Calculated properties

Crystal  Symmetry  System  Functional  Result  measured
Bi2GeO5(310) surface  Cmc21  -  r2SCAN+rVV10  ionization energy 6.41 eV  -
GeCl  R-3m  -  HSE06  calculated minimum vertical gap between the valence and conduction bands 1.09 eV; calculated fundamental gap including spin–orbit effects 0.99 eV  -
Li5Cu2Fe5O12  C2  -  r2SCAN+U+rVV10  E_form -1.73 eV per atom  -
Mo3N2  C2/m  -  r2SCAN  E_form -0.40 eV per atom  -
behierite (TaBO4)  -  (112) surface  r2SCAN  E_surf 1.10 J/m2  -
aurostibite (AuSb2)  -  -  r2SCAN  volume per atom 25.5 Å3/atom  volume = 24.60 Å³/atom (diffraction)
Hf2Pd3P3  Pnma  -  r2SCAN  net magnetization 0.00 μB/atom  -
Cs2PaF6  Cmcm  -  r2SCAN+rVV10  maximum on-site magnetic moment 0.80 μ_B; μ_0M_s 0.00 T; lowest energy among non-FM spin configurations, referenced to FM -2 meV per magnetic atom  -